First-principles data

Compound	Space group	System	Theory	Remark	Highest zone-center phonon [cm⁻¹]	experimental value
rock-salt strontium telluride	#225	uniaxial strain ε = -3% along [001]	GGA-PBEsol	without LO-TO splitting	148	-
Al2WHf3C2	#156	-	PET-MAD-S 1.6 (machine-learned potential)	without LO-TO splitting	618	-
CuRhCoMo	#119	-	PET-OMat-S (machine-learned potential)	without LO-TO splitting	240	-
Pd2GeSi	Pmm2	-	MACE-MPA-0 (machine-learned potential)	without LO-TO splitting	277	-
PbHgO2	R-3m	-	GGA-PBEsol	without LO-TO splitting	621	-
HfSiC2	#156	uniaxial strain ε = +2% along [1-100]	GGA-PBEsol	without LO-TO splitting	777	-
AlAg2Y	#225	-	GGA-PBEsol	without LO-TO splitting	202	-
OsO2 (osmium dioxide)	#136	under 7.5 GPa	GGA-PBE	without LO-TO splitting	730	OsO2 (rutile, P42/mnm) at ambient pressure: highest zone-centre phonon 727 cm⁻¹ (B2g, highest of Raman-active modes only, Raman scattering)
LiF	Fm-3m	+1.5% uniaxial strain along [001]	GGA-PBEsol	without LO-TO splitting	315	unstrained LiF (Fm-3m): highest zone-centre phonon 305.2 cm⁻¹
AlB2P2As	#119	-	PET-OMAD-S (machine-learned potential)	without LO-TO splitting	687	-
ferroelectric lithium niobate	#161	under 4 GPa	PET-OMAD-S (machine-learned potential)	without LO-TO splitting	878	LiNbO3 (R-3) at ambient pressure: highest zone-centre phonon 738 cm⁻¹ (powder, Raman scattering)
MoTiC	#109	-	GGA-PBEsol	without LO-TO splitting	713	-
NaIn2	Fd-3m	-	revPBE+D3(BJ)	without LO-TO splitting	198	-
NiCoW2	#47	-	SevenNet-0 (machine-learned potential)	without LO-TO splitting	232	-
TiCuAl2	P4/mmm	-	EAM (force field)	doubtful: it relaxed to a cell whose proportions differ from the given one's by over 8%; without LO-TO splitting	301	-
CdZnS2	P-4m2	+2.4% biaxial strain in the (001) plane	GGA-PBEsol	without LO-TO splitting	295	-